Calculated properties

| compound | symmetry | system | experiment | method | atomic volume [Å³ per atom] |
|---|---|---|---|---|---|
| NbInO3 | Fd-3m | - | - | r2SCAN meta-GGA | 15 |
| SrY2Si3O10 | P-1 | - | volume = 12.83 Å³/atom (diffraction) | r2SCAN+rVV10 | 13 |
| Sr16MnV7O32 | Pmmm | - | - | r2SCAN+U | 13 |
| kesterite-type SnZnCu2Se4 | - | - | SnZnCu2Se4 (I-42m): volume = 22.93 Å³/atom (diffraction) | r2SCAN meta-GGA | 23 |
| WSn3Zn4P16O48 | P1 | - | - | r2SCAN meta-GGA | 14 |
| Sr8Al12O24TeSe | P-43m | - | - | HSE06 hybrid DFT | 18 |
| TiSBr | Pmmn | - | - | r2SCAN+rVV10 | 22 |
| HfCa48Ge7O64 | Fm-3m | - | - | r2SCAN meta-GGA | 14 |
| Al6Ni5 | P-3m1 | - | - | r2SCAN meta-GGA | 13 |
| In2BaP2 | P6_3/mmc | - | In2BaP2 (P21/m): volume = 26.92 Å³/atom (90 K, diffraction) | r2SCAN+rVV10 | 28 |
| Sn2Na6Se7 | C2/c | - | volume = 28.09 Å³/atom (diffraction) | r2SCAN+rVV10 | 27 |
| CdPt15Si8 | I-4m2 | - | - | r2SCAN meta-GGA | 16 |
| Mo4SnBa5O18 | C2 | - | - | HSE06 hybrid DFT | 15 |
| Eu2Pr | I4/mmm | - | - | r2SCAN meta-GGA | 40 |
| MgLu2S4 | Fd-3m | - | volume = 23.44 Å³/atom (diffraction) | r2SCAN+rVV10 | 23 |
| ZnSrSe2 | P-4m2 | - | - | r2SCAN+rVV10 | 31 |
| Al16GeSi7Se8 | I-4 | - | - | r2SCANh | 23 |
| CoFeTi2Sb2 | R3m | - | - | r2SCAN meta-GGA | 17 |
| U4Na3O12 | Im-3 | - | - | r2SCAN meta-GGA | 15 |
| Mn2Fe3Ga3 | Cm | - | - | r2SCAN meta-GGA | 13 |
| Si3As4 | P-43m | non-spin-polarized | - | r2SCAN meta-GGA | 22 |
| cubic CdTe | - | - | volume = 34.01 Å³/atom (diffraction) | r2SCAN+rVV10 | 35 |
| Pt5Mn | Cmmm | - | - | r2SCAN meta-GGA | 15 |
| Ga16BeMg7Si8As32 | I-42m | - | - | r2SCANh | 23 |